With PET-OMat-S+D3(BJ) (machine-learned potential), we obtain for ordered Al0.25In0.75P0.5As0.5 (Pm, #6) a formation energy of -0.2 eV atom⁻¹.

Calculations on Bi_Cd (next to 1 S and 3 Se) in ordered CdS0.5Se0.5 (R3m, #160) (biaxially strained by -3% in the (0001) plane ({111} in cubic notation), substituted fraction 1/14) with PBEsol yield a unit-cell parameter a of 4.086 Å, a c-axis lattice parameter of 21.66 Å, a mean dopant–neighbour distance over the 4 closest atoms of 2.787 Å and a volumetric strain based on volume per atom of 2.501 %.

With revPBE+U, we obtain for the (110) surface of chalcopyrite CuGaS2 (I-42d) (5.7 Å film) (remark: doubtful: it includes the strain energy of another functional's geometry) a surface energy σ of 0.3 J m-2.

In the lab, NiLaBN (P4/nmm) shows a volume of 13.29 Å³/atom (diffraction). With PBE, we obtain for NiLaBN (P4/nmm, #129) a volume per atom of 13 Å^3/atom.

Calculations on a neutral H interstitial in CaB3C3 (R3m) (28-atom cell, from the pure elements) with PBEsol yield a defect formation energy of 1.2 eV.

With PBEsol, we obtain for a sheet of FeCl3 (remark: not the ground state) a CBM depth below vacuum of 6.8 eV.

When CaCo2P2 (I4/mmm) is measured, the ordered moment is 0.35 μB (single crystal, for Co, 4.2 K, zero-field 59Co NMR). With LDA, we obtain for CaCo2P2 (I4/mmm) a near-Fermi-level density of states (DOS, window half-width ≈ 0.2 eV) of 0.564 states/eV per atom, a spin polarization near the Fermi level of 24.86 % and a highest spin magnetic moment among all atomic sites of 0.521 μB.

In the lab, HgSe (F-43m) shows an ionisation energy of 5.8 eV (photoelectric threshold). Calculations on the (10-10) surface plane of wurtzite HgSe (slab thickness = 15.1 Å) with HSE06 yield an E_vac − E_VBM of 5.7 eV.

Calculations on the (11-20) surface plane of ZnSiN2 (P3m1, #156) (slab thickness = 7.6 Å) with HSEsol yield a CBM depth below vacuum of 3.7 eV.

With PBE, we obtain for ordered Ga0.75Al0.25P0.5As0.5 (Cm, #8) a closest atom–atom distance of 2.386 Å.

With AM05, we obtain for the (11-20) surface plane of Zn4MnSe5 (R3m, #160) (slab thickness = 4.1 Å) (remark: doubtful: it includes the strain energy of another functional's geometry) a surface energy σ of 0.4 J m-2.

Calculations on the (10-10) surface plane of AlN (slab thickness = 10.9 Å) with PBEsol (remark: doubtful: it includes the strain energy of another functional's geometry) yield a surface energy σ of 2.3 J m-2.

With LDA, we obtain for a sheet of SnTiS4 (C2/m, #12) (1L nanosheet) a near-Fermi-level density of states (DOS, window half-width ≈ 0.2 eV) of 0.158 states/eV per atom.

With PBEsol, we obtain for the (110) surface plane of Hf2CN (P4/mmm, #123) (slab thickness = 9.1 Å) a surface energy σ of 1.8 J m-2.

Calculations on Ga_P (q = 0) in GaNaK2P2 (C2/c, #15) (24 atoms per supercell) with PBE yield a maximum host-atom displacement of 0.156 Å.

Calculations on Cd4Se3Te (Pmm2) with WC yield a volume per atom of 30 Å^3/atom.